Computed values

SevenNet-l3i5 (machine-learned potential) run on ZnAu (space group P63/mmc, no. 194) finished: V/N = 19.3 Å³/atom; vs measured: ZnAu (Pm-3m): volume = 15.58 Å³/atom (diffraction)